{"formula": "ordered Ba0.75Sr0.25Si2", "sg": "R32", "case": "+1.6% biaxial strain parallel to (11-20)", "xc": "PW91", "calculated band gap [eV]": 0.00}
{"formula": "PbCdSeTe", "sg": "P3m1", "xc": "HSE06@PBE", "calculated band gap [eV]": 0.82}
{"formula": "calcium titanium tin oxide (Ca2TiSnO6)", "sg": "I4/m", "case": "fixed Sr2TiSnO6 cell", "xc": "r²SCAN+rVV10", "calculated band gap [eV]": 3.24}
{"formula": "ordered GaAs0.25Sb0.75", "sg": "P-43m", "xc": "LDA+SOC", "calculated band gap [eV]": 0.00, "measured": "GaAs0.25Sb0.75 (alloy, F-43m): band gap 0.68 eV (polycrystal, 300 K, optical)"}
{"formula": "barium lead titanium oxide (BaPbTi2O6)", "sg": "P4/mmm", "xc": "HSE03", "calculated band gap [eV]": 2.87}
{"formula": "V6OsGe", "sg": "Pm-3", "case": "+1.5% uniaxial strain along [110]", "xc": "PBE", "calculated band gap [eV]": 0.00}
{"formula": "Lu2Ge2O5", "sg": "P-3m1", "case": "at 3 GPa", "xc": "PBEsol", "calculated band gap [eV]": 0.42}
{"formula": "lithium copper sulfide (LiCuS)", "sg": "P63/mmc", "case": "+3% biaxial strain parallel to (0001)", "xc": "GW (G₀W₀@PBE)", "calculated band gap [eV]": 1.05, "measured": "LiCuS (phase not stated): optical gap 2.0 eV (indirect transition assumed, sputtered film, optical transmission and reflection)"}
{"formula": "Na2H2OTe", "sg": "Pm", "case": "-3% [010] uniaxial strain, lateral dimensions fixed", "xc": "PBEsol", "calculated band gap [eV]": 1.26}
{"formula": "lead tin sulfide (PbSnS2)", "sg": "P4mm", "xc": "LDA", "calculated band gap [eV]": 0.37, "measured": "PbSnS2 (Pnma): optical gap 1.05 eV"}
{"formula": "Ba3B2N4", "sg": "P212121", "xc": "PBE0@PBE", "calculated band gap [eV]": 4.32}
{"formula": "ordered GeS0.5Se0.5", "sg": "P21/m", "case": "-2.4% [100] uniaxial strain", "xc": "PW91", "calculated band gap [eV]": 0.78, "measured": "unstrained GeS0.5Se0.5 (alloy, Pnma): band gap 1.28 eV (optical absorption)"}
{"formula": "SnGeSi4", "sg": "Imm2", "xc": "HSE03", "calculated band gap [eV]": 0.70}
{"formula": "HgSiN2", "sg": "P3m1", "case": "+2.4% biaxial strain in (11-20), no Poisson relaxation", "xc": "PBE", "calculated band gap [eV]": 0.00}
{"formula": "lead titanium tin oxide (Pb2TiSnO6)", "sg": "P4/mmm", "xc": "PBEsol+U", "calculated band gap [eV]": 2.22}
{"formula": "Mn-Fe-Pt compound MnFePt6", "sg": "P4/mmm", "case": "fixed MnFeNi6 cell", "xc": "PBEsol", "calculated band gap [eV]": 0.00}